First-principles data

- CdZn3S2Te2 [R3m]: r²SCAN (remark: without LO-TO splitting) highest Γ-point phonon frequency 327 cm^-1
- SrN3F [No. 11]: PBEsol CBM effective mass 1.33 m0
- MnTiNbAu [No. 99]: r²SCAN calculated density 9.865 g/cc, ⟨d_NN⟩ 2.745 angstrom, a-axis length 3.265 angstrom, cell length c 6.200 angstrom, average distance from the Mn site to its 14 nearest neighbors 2.956 angstrom
- cubic perovskite CsMgCl3, under 1 GPa pressure: PET-MAD-S 1.6 (machine-learned potential) volume 25.4 Å³ per atom
- Ru4Ni2AlGa5 [I4mm]: r²SCAN enthalpy of formation -0.43 eV atom⁻¹
- ordered Mg0.5Cd0.5Te [No. 160]: PET-OMat-S (machine-learned potential) mean phonon thermal conductivity κ_ph at a temperature of 300 K 5.850 W/m-K, in-plane (⊥ c) lattice thermal conductivity at room temperature 6.159 W/m-K, lattice thermal conductivity κ_L along c at room temperature 5.232 W/m-K, orientation-averaged phonon thermal conductivity at room temperature for isotopically pure material 5.981 W/m-K
- Ag2Pd2AuSn [No. 1]: MS-B86bl theoretical energy band gap 0.00 eV
- Mo6AlSn [No. 200]: r²SCAN bulk modulus 234 GPa
- Ru2Ir [P63/mmc]: r²SCAN calculated density 15.90 g/cc, ⟨d_NN⟩ 2.635 angstrom, a-axis length 2.712 angstrom, cell length c 12.93 angstrom, average distance from the Ir site to its 12 nearest neighbors 2.702 angstrom
- MgPt6Ga [No. 123]: MS2 density of states within about 0.2 eV of the Fermi energy 0.629 states/eV per atom
- Ir2PdIn2Ga [No. 107]: r²SCAN calculated density 13.62 g/cc, ⟨d_NN⟩ 2.715 angstrom, a-axis length 4.277 angstrom, cell length c 21.07 angstrom, mean bond length at the Ga site for 12-fold coordination 2.830 angstrom, mean bond length at the In site for 12-fold coordination 2.866 angstrom
- ZnTa2O6 [P42/mnm]: AM05 CBM effective mass 0.92 m0
- Al2Cl2I3Br [No. 1]: MACE-MPA-0+D3(BJ) (machine-learned potential) Voigt–Reuss–Hill shear modulus 8.77 GPa, Young's modulus E in the Hill approximation 22.03 GPa, maximum zone-centre vibrational frequency of the computational cell 358.6 cm^-1, E_mix (ref. AlClBr2 and AlClI2, both P1) 11.71 meV per atom, Hill-averaged Poisson ratio 0.256
- Nb2MoRu4Cu [No. 123], cell parameters taken from Nb2MoRu4Ag: PBEsol ⟨d_NN⟩ 2.699 angstrom, average distance from the Cu site to its 14 nearest neighbors 2.879 angstrom
- Cs2KRbCa4Sb4 [No. 107], uniaxial [100] strain of -1%: PBEsol wavenumber of the lowest-lying optical phonon at the Brillouin zone centre (negative if imaginary) 37.00 cm^-1, average ε_∞ 6.331, direction-averaged n(0) 2.516
- InGa4P2As3 [No. 160]: DD-r2SCANH theoretical smallest valence-to-conduction band gap at the same k-point 1.455 eV
- Al5PAsSb3 [No. 44]: r²SCAN wavenumber of the lowest-lying optical phonon at the Brillouin zone centre (negative if imaginary) 58.06 cm^-1, mean phonon thermal conductivity κ_ph at a temperature of 300 K 27.54 W/m-K, orientation-averaged phonon thermal conductivity at room temperature for isotopically pure material 27.99 W/m-K
- CaLuCo2Ge2 [No. 12]: N12 density of states within about 0.4 eV of the Fermi energy 0.821 states/eV per atom
- Ca3Te2Se [Immm]: PBEsol bulk modulus 44 GPa
- Mg2GeO4 [No. 227], +2% biaxial (001) strain at constant perpendicular cell length: HSE06 theoretical energy band gap 4.91 eV [experiment: Mg2GeO4 (spinel, Fd-3m): optical gap = 5.1 eV (film, spectroscopic ellipsometry)]
- Bi2Se3 [No. 11], -3% isotropic strain within the (100) plane: r²SCAN wavenumber of the lowest-lying optical phonon at the Brillouin zone centre (negative if imaginary) 38.52 cm^-1, average ε_∞ 12.92, direction-averaged n(0) 3.594 [experiment: unstrained Bi2Se3 (R-3m): electronic permittivity = 29 (single crystal, in the basal plane, infrared optics)]
- ScTi [No. 187], m/n superlattice, m = 1, n = 1: SevenNet-l3i5 (machine-learned potential) Debye temperature (elastic) 332.0 K
- CaPdZn6 [P4/mmm]: r²SCAN calculated density 6.207 g/cc, ⟨d_NN⟩ 2.597 angstrom, a-axis length 4.243 angstrom, cell length c 8.006 angstrom, d_avg (Zn site to first-shell neighbours) 2.716 angstrom
- MnPt5 [No. 65], -1% isotropic strain within the (010) plane: PBEsol density of states within about 0.2 eV of the Fermi energy 1.055 states/eV per atom, spin polarization around the Fermi energy 22.39 %, maximum local spin moment 3.721 μB, elastic strain energy 3.179 meV per atom, mean in-plane stress (negative in compression) -3.490 GPa